{"compound": "CsTlSe2", "space_group": "I4/mcm, #140", "method": "DFT-r2SCAN", "mean atomic volume [Å³ per atom]": 34.9}
{"compound": "RbCO2F", "space_group": "P21/m", "method": "DFT-r2SCAN", "mean atomic volume [Å³ per atom]": 18.2}
{"compound": "Ca7Hf(BO3)6", "space_group": "R-3", "method": "DFT-r2SCAN", "mean atomic volume [Å³ per atom]": 12.3}
{"compound": "BaAg2As2", "space_group": "I4/mmm, #139", "experiment": "volume = 23.02 Å³/atom (295 K, diffraction)", "method": "DFT-r2SCAN", "mean atomic volume [Å³ per atom]": 23.5}
{"compound": "ZnAl2Se2S2", "space_group": "C2, #5", "method": "r2SCAN+rVV10", "mean atomic volume [Å³ per atom]": 22.1}
{"compound": "Sc3AlO6", "space_group": "R-3, #148", "method": "r2SCANh", "mean atomic volume [Å³ per atom]": 10.9}
{"compound": "Fe2WO6", "space_group": "Pbcn, #60", "experiment": "volume = 10.59 Å³/atom (diffraction)", "method": "r2SCAN+U", "mean atomic volume [Å³ per atom]": 10.6}
{"compound": "YScSi", "space_group": "I4/mmm, #139", "method": "DFT-r2SCAN", "mean atomic volume [Å³ per atom]": 22.9}
{"compound": "YFe2Ga", "space_group": "Pmma, #51", "method": "DFT-r2SCAN", "mean atomic volume [Å³ per atom]": 17.1}
{"compound": "Ag2Mn3(P2O7)2", "space_group": "P-1, #2", "experiment": "volume = 12.12 Å³/atom (diffraction)", "method": "r2SCAN+U", "mean atomic volume [Å³ per atom]": 11.9}
{"compound": "AgSbTe", "space_group": "Pnma, #62", "method": "r2SCANh", "mean atomic volume [Å³ per atom]": 33.3}
{"compound": "AgPS3", "space_group": "C2/m, #12", "experiment": "volume = 21.13 Å³/atom (diffraction)", "method": "r2SCAN+rVV10", "mean atomic volume [Å³ per atom]": 21.0}
{"compound": "Mg6TiO8", "space_group": "Fm-3m, #225", "method": "DFT-r2SCAN", "mean atomic volume [Å³ per atom]": 10.0}
{"compound": "WN2", "space_group": "P6422", "experiment": "WN2 (R-3m): volume = 13.18 Å³/atom (diffraction)", "method": "DFT-r2SCAN", "mean atomic volume [Å³ per atom]": 20.7}
{"compound": "Li4Fe3AlO8", "space_group": "R-3m, #166", "method": "DFT-HSE06", "mean atomic volume [Å³ per atom]": 8.8}
{"compound": "Nb3VO8", "space_group": "Cm, #8", "method": "DFT-HSE06", "mean atomic volume [Å³ per atom]": 13.4}